Calculations on Ti3TaCo12 (space group R-3m) with LDA yield an E_form of -0.36 eV atom⁻¹.
With r²SCAN+D3(BJ)-ATM, we obtain for Mg6ZnSe7 (space group R-3m) (remark: doubtful: it includes the strain energy of another functional's geometry) an E_form of -1.34 eV atom⁻¹.
Calculations on V2TaMoP4 (space group P-6m2) with PW91 (remark: doubtful: it includes the strain energy of another functional's geometry) yield an E_form of -0.81 eV atom⁻¹.
Calculations on HfSi2C2Sn (space group P3m1) with r2SCAN (remark: doubtful: it includes the strain energy of another functional's geometry) yield an E_form of 0.41 eV atom⁻¹.
With PBE, we obtain for CdZn4S4Te (space group R3m) an E_form of -0.65 eV atom⁻¹.
With PBEsol, we obtain for Ta2SnPbS4 (space group P-6m2) an E_form of -0.94 eV atom⁻¹.
With LDA, we obtain for Sr2ZrRuO6 (space group I4/m) (remark: doubtful: it includes the strain energy of another functional's geometry) an E_form of -2.94 eV atom⁻¹.
Calculations on ZrW3Si4 (space group Cmc21) with MACE-MPA-0 (machine-learned potential) yield an E_form of -0.15 eV atom⁻¹.
Calculations on ZrNb2CN2 (space group P3m1) with PBEsol yield an E_form of -1.21 eV atom⁻¹.
Calculations on GeSSe (space group P3m1) with rev-vdW-DF2 yield an E_form of -0.23 eV atom⁻¹.
Calculations on Al2PAs (space group R3m) with PBEsol yield an E_form of -0.50 eV atom⁻¹.
Calculations on NiCoS2 (space group P-3m1) with RPBE (remark: doubtful: it includes the strain energy of another functional's geometry) yield an E_form of -0.13 eV atom⁻¹.
With WC, we obtain for TaMoN2 (space group P-3m1) (remark: doubtful: it includes the strain energy of another functional's geometry) an E_form of -1.06 eV atom⁻¹.
With r2SCAN, we obtain for KLaTi2Se6 (space group P4/mmm) an E_form of -1.43 eV atom⁻¹.
Calculations on TiTa2Nb2N5 (space group R3m) with PBE yield an E_form of -1.07 eV atom⁻¹.
With r²SCAN+D3(BJ), we obtain for NaBiS2 (space group Cccm) an E_form of -0.96 eV atom⁻¹.
Calculations on Ta3NbIr8 (space group P3m1) with PET-OMat-S (machine-learned potential) yield an E_form of -0.30 eV atom⁻¹.
Calculations on C16 Zr2Ni (space group I4/mcm) with r2SCAN yield an E_form of -0.32 eV atom⁻¹. When it is measured, the formation enthalpy is -93.5 kJ/mol (by direct synthesis calorimetry).
With PBE, we obtain for a sheet of ReSSe an E_form of -0.16 eV atom⁻¹.
With PBEsol, we obtain for cubic perovskite lead metastannate an E_form of -1.39 eV atom⁻¹.
With RPBE, we obtain for Co3IrSi8 (space group C2/m) (remark: doubtful: it includes the strain energy of another functional's geometry) an E_form of -0.36 eV atom⁻¹.
Calculations on AgInSb2 (space group C2/m) with PBE yield an E_form of 0.13 eV atom⁻¹.
With r2SCAN, we obtain for SnSi3O8 (space group P-4m2) an E_form of -2.54 eV atom⁻¹.
With SevenNet-l3i5 (machine-learned potential), we obtain for In2GaSb3 (space group P-3m1) an E_form of 0.01 eV atom⁻¹.
Calculations on In2AlSb3 (space group Cm) (Cm order with 39% unlike pairs) with rev-vdW-DF2 yield an E_form of -0.10 eV atom⁻¹.
With LDA, we obtain for LaYPt4Pb4 (space group P4mm) (remark: doubtful: it includes the strain energy of another functional's geometry) an E_form of -0.47 eV atom⁻¹.
With optB88-vdW, we obtain for CuYCl4 (space group P2/m) (remark: doubtful: it includes the strain energy of another functional's geometry) an E_form of -1.84 eV atom⁻¹.
With SevenNet-0 (machine-learned potential), we obtain for InGaN2 (space group P3m1) an E_form of -0.16 eV atom⁻¹.
With PBE, we obtain for ZrFe6Ge6 (space group P6/mmm) an E_form of -0.27 eV atom⁻¹.
Calculations on GeHfO3 (space group Pm-3m) with SevenNet-l3i5 (machine-learned potential) yield an E_form of -2.13 eV atom⁻¹.
Calculations on CuTlC2O6 (space group R-3) with MACE-MPA-0 (machine-learned potential) yield an E_form of -1.19 eV atom⁻¹.
Calculations on NiAu2In3 (space group P3m1) with PBEsol yield an E_form of 0.03 eV atom⁻¹.